DFT results

formula, symmetry, system, theory, remark, result, expt.
rock-salt LiCl, Fm3̄m, +2% biaxial (001) strain at constant perpendicular cell length, r2SCAN+D3(BJ), -, theoretical band gap 7.39 eV, "unstrained LiCl (NaCl structure, Fm-3m): band gap 9.3 eV"
Mg5 O6 Zn1, R3, -, SevenNet-l3i5 (machine-learned potential), -, volume 12.3 Å³ per atom, -
Pb2 Se6 Ti1 V1, Pmm2, -, DFT-LDA, -, magnetic moment 0.10 μB per atom, -
Pd2NiCd, Pmm2, no spin, GGA-PBE, doubtful, density of states within about 0.4 eV of the Fermi level 0.947 states/eV per atom, -
Hf1 Pt1 S2 Se2, P2/m, -, r2SCAN+rVV10, -, theoretical smallest direct gap 1.000 eV, -
Al2 Ba1 Hf1 O6, P4/mmm, at 5 gigapascals, r²SCAN, -, volume 10.2 Å³ per atom, -
Ag1 As1 Se2, R3̄m, at 1 gigapascals, r²SCAN, -, volume 21.1 Å³ per atom, Ag1 As1 Se2 (R-3m) at ambient pressure: volume 22.54 Å³/atom (diffraction)
ordered Mg₀.₂₅Hg₀.₇₅S, Pm, -, HSEsol, -, theoretical band gap 1.16 eV, -